## ytterbium oxychloride (space group R-3m, rhombohedral)
r2SCAN meta-GGA results
volume: 19 Å³ per atom

## LiHfIrSn (space group P4mm, tetragonal)
r2SCAN meta-GGA results
volume: 18 Å³ per atom

## Ag2TaNbO6 (space group P21/c, monoclinic)
r2SCAN meta-GGA results
volume: 12 Å³ per atom

## lithium ruthenate (space group C2/c, monoclinic)
r2SCAN meta-GGA results
volume: 9 Å³ per atom

## TlAs2O6 (space group P-31m, trigonal)
r2SCAN meta-GGA results
volume: 12 Å³ per atom

## LaTcO2N (space group Pmc21, orthorhombic)
r2SCAN meta-GGA results
volume: 13 Å³ per atom

## tellurium trioxide (space group P6322, hexagonal)
r2SCAN+rVV10 results
volume: 11 Å³ per atom
experiment: TeO3 (R-3c): volume = 11.27 Å³/atom (diffraction)

## KMnSb (space group P4/nmm, tetragonal)
r2SCAN+rVV10 results
volume: 29 Å³ per atom
experiment: volume = 29.00 Å³/atom (diffraction)